DFT results

Calculations on orthorhombic HMnOI [Pmc2₁] (-3% biaxial strain in the (010) plane) with PBEsol yield a net moment of 0.00 μB/atom. Calculations on tetragonal NpNi₂Pb₂ [I4/mmm] with PBEsol+SOC yield a net moment of 0.00 μB/atom. With optB86b-vdW, we obtain for PdPt4Ni3 [I4/mmm] (+1.5% biaxial strain in the (110) plane) a net moment of 0.44 μB/atom. With HSE06, we obtain for tetragonal KCo₂S₂ [I4/mmm] a net moment of 1.00 μB/atom. With PBEsol+SOC, we obtain for WFe2Zn [P4/mmm] a net moment of 0.63 μB/atom. With r2SCAN, we obtain for orthorhombic FeCoNi₃ [Imm2] a net moment of 1.37 μB/atom. Calculations on monoclinic BaCaMn₄P₄ [Pm] with HSE06 yield a net moment of 1.39 μB/atom. With PBEsol+SOC, we obtain for tetragonal Ce₂CoRuSi₂ [P4̄m2] a net moment of 0.24 μB/atom. Calculations on hexagonal URhAl [P6̄2m] (+2.25% uniaxial strain along [0001], other dimensions held) with r2SCAN yield a net moment of 0.76 μB/atom. In the lab, unstrained URhAl (P-62m) shows a saturation moment per atom of 0.35 μB (single crystal, 2 K, SQUID magnetometry). With AM05, we obtain for tetragonal CoAuAgIn [I4̄m2] (at 6 GPa) a net moment of 0.00 μB/atom. With TM, we obtain for monoclinic Mn₃Fe₂Co [Pm] a net moment of 1.60 μB/atom. Calculations on monoclinic BaLaFeSbO₆ [Cm] with PBEsol yield a net moment of 0.40 μB/atom. Calculations on TiWCo9Cu [R3m] (+1.5% uniaxial strain along [1-100]) with PBEsol yield a net moment of 0.75 μB/atom. Calculations on tetragonal Ni₄Cu₅ [I4/mmm] with HISS yield a net moment of 0.42 μB/atom. Calculations on triclinic Ca₂MnCrF₁₀ [P1̄] (at 6 GPa) with HSE03 yield a net moment of 0.50 μB/atom. Calculations on monoclinic Mo₂Ir₃Co₃ [Pm] with MVS yield a net moment of 0.42 μB/atom. Calculations on rhombohedral NiMoF₆ [R3̄] with PBEsol yield a net moment of 0.00 μB/atom. Calculations on tetragonal Fe₆Co₂MnNi [P4mm] with mBEEF yield a net moment of 2.18 μB/atom. Calculations on cubic Co₂GaGe [Fm3̄m] with LDA yield a net moment of 0.27 μB/atom. With HSE06, we obtain for tetragonal Cu₂RhCo₄Ni [P4/mmm] (on the lattice of Ir2RhCo4Ni) a net moment of 1.18 μB/atom. With PBEsol, we obtain for rhombohedral CsMnF₆ [R3̄m] a net moment of 0.25 μB/atom. With rSCAN, we obtain for Bi2RuAlO6 [R-3m] (on the lattice of Bi2RuFeO6) a net moment of 0.10 μB/atom. Calculations on SrNiMnGe2 [I-4m2] (-0.5% biaxial strain in the (110) plane) with PBEsol yield a net moment of 0.55 μB/atom. Calculations on tetragonal MnN [I4/mmm] (-1% biaxial strain in the (001) plane) with HSE12 yield a net moment of 0.00 μB/atom. With vdW-DF2, we obtain for trigonal W₂VS₅Te [P3m1] a net moment of 0.09 μB/atom. Calculations on D019 Fe₃Ge with HSE06 yield a net moment of 2.21 μB/atom. In the lab, it shows a net moment of 1.64 μB/atom (give or take 0.09, at 5 K, by vibrating-sample magnetometry, on a polycrystal). With PBEsol, we obtain for orthorhombic TiVCu [Cmmm] (on the lattice of HfTiCu) a net moment of 0.27 μB/atom. With OFR2, we obtain for hexagonal WCo₃ [P6̄m2] a net moment of 1.01 μB/atom. With vdW-DF2, we obtain for orthorhombic VAu₂ [Cmcm] (+3.6% biaxial strain in the (010) plane) a net moment of 0.00 μB/atom. Calculations on tetragonal Fe₅RhPt₂ [I4/mmm] (+1% biaxial strain in the (001) plane) with PBEsol yield a net moment of 1.80 μB/atom. With r2SCAN, we obtain for orthorhombic FePd₆Ni₂ [Fmmm] (+2.4% biaxial strain in the (001) plane, other dimensions held) a net moment of 0.80 μB/atom. With PBEsol, we obtain for tetragonal Sc₅FeTe₄ [I4/m] (at 0.5 GPa) a net moment of 0.05 μB/atom.